Computed values

1. S<sub>4</sub>SeSr<sub>6</sub>Te in #5: r2SCAN reciprocal of the direction-averaged inverse hole effective mass 0.567 m_e
2. chromium sulfide chloride, ultrathin sheet: rVV10 net magnetization 1.00 μ_B/atom
3. Ba2ZrTiO6 in P4mm, 2 + 2 superlattice: r2SCAN conduction-band effective mass 0.73 m_e
4. MgCuAgSnTe4 in P2, 2 + 2 superlattice: PET-MAD-S 1.6 (machine-learned potential) bulk modulus K 43 GPa
5. BiCsS<sub>2</sub> in #160: PET-OMAD-S (machine-learned potential) ΔH<sub>f</sub> -0.81 eV/atom
6. Ir<sub>2</sub>La<sub>2</sub>Zn in #71: TASK DOS within ~0.4 eV of E<sub>F</sub> 0.530 states/eV per atom
7. Bi<sub>2</sub>HgNa<sub>2</sub>Sr<sub>2</sub>Zn in #115, superlattice with 3/3 periodicity: PBEsol (remark: doubtful: the gap is so narrow that the bands may be inverted) reciprocal of the direction-averaged inverse hole effective mass 0.236 m_e
8. CdCrHf<sub>2</sub> in #123: MACE-MPA-0 (machine-learned potential) c<sub>44</sub> 51.95 GPa, frequency of the highest optical mode at Γ in the computed cell 199.8 cm⁻¹, Poisson's ratio (Voigt–Reuss–Hill average) 0.304, v<sub>L</sub> (polycrystal) 3.520 km/s, speed of sound (shear waves, polycrystal) 1.869 km/s, θ<sub>D</sub> from the mean sound velocity 232.4 K
9. ScN in P42/mnm: PBEsol mean atomic volume 14.5 Å³ per atom [lab value: ScN (Fm-3m): volume = 11.39 Å³/atom (diffraction)]
10. copper cadmium germanium sulfide in #121: PET-OMAD-S (machine-learned potential) bulk modulus K 77 GPa
11. orthorhombic NiSiTi in #62: LDA DOS within ~0.4 eV of E<sub>F</sub> 0.554 states/eV per atom
12. AuCdSc in #123: PBEsol mean atomic volume 19.0 Å³ per atom